{"formula": "LaLuO3", "sg": "Imma", "xc": "HSE06", "calculated lowest direct band-gap energy E_dir [eV]": 5.265, "harmonic mean of the directional hole effective masses [m_0]": 0.895, "lab value": "LaLuO3 (Pnma): optical gap 5.6 eV (at an unstated temperature, on a single crystal)"}
{"formula": "C10H16N2O2", "sg": "P-1", "case": "at 1 GPa", "xc": "HISS", "calculated lowest direct band-gap energy E_dir [eV]": 4.509}
{"formula": "ordered Sc₂Se₁.₅Te₁.₅", "sg": "R3̄m", "xc": "mTASK", "calculated lowest direct band-gap energy E_dir [eV]": 1.902}
{"formula": "Pb₃SnSeTe₂S", "sg": "Pmm2", "case": "biaxially strained by +0.8% in the (001) plane", "xc": "HSE06", "calculated lowest direct band-gap energy E_dir [eV]": 0.491, "strain energy [meV/atom]": 1.175, "average in-plane normal stress (+ tensile, − compressive) [GPa]": 0.741}